Simulation summary

According to r²SCAN+rVV10, La3PSe2 [Immm] has a shortest La–P distance of 2.95 Å and a shortest La–Se distance of 3.03 Å.
According to DFT (r2SCAN), MnNa3As2 [Ibam] has a Mn 3d electron count per atom (filled states) of 5.5, an occupied Mn 3d band centre relative to E_F of -3.26 eV, an As 4s electron count per atom (filled states) of 1.8, an occupied As 4s band centre relative to E_F of -10.32 eV, an As 4p electron count per atom (filled states) of 4.5 and an occupied As 4p band centre relative to E_F of -2.07 eV.
According to DFT (r2SCAN), Ga2CuPtCa [P4/nmm] has a spectral extent of optical hyperbolicity of 0.00 eV and an average imaginary part of the interband relative permittivity (800–2500 nm) of 45.
According to r²SCAN+rVV10, P2NHF4 [P21/c] has a mean atomic volume of 14 A^3/atom. When P2NHF4 (P21/c) is measured, the volume is 15.32 Å³/atom (diffraction).